Simulation summary

Compound	Symmetry	Case	Method	Remark	Result	experiment
In₄N₅Y	I4/mmm	-	r2SCAN	-	density ρ 7.852 g cm⁻³; nearest-neighbor distance averaged over all atoms 2.293 Å; cell parameter a 3.352 Å; unit-cell edge length c 23.28 Å; mean In-site bond distance (CN = 6) 2.349 Å	-
ordered Cd₀.₅Zn₀.₅Se₀.₅Te₀.₅	Pmm2	-	SevenNet-l3i5+D3(BJ) (machine-learned potential)	-	min. optical phonon freq. at Γ (imag. as negative) 39.48 cm-1	-
ordered Al₀.₅Ga₀.₅VSe₄	C2	(001) biaxial strain, ε = +1.5%	revPBE	doubtful: it includes the strain energy of another functional's geometry	energy difference ΔE with respect to the unstrained lattice -9.050 meV atom⁻¹	-
cubic perovskite strontium stannate	-	P = 5 GPa	PET-OMat-S (machine-learned potential)	-	mean atomic volume 13.5 Å³ per atom	SrSnO3 (Pnma) at ambient pressure: volume 13.07 Å³/atom (diffraction)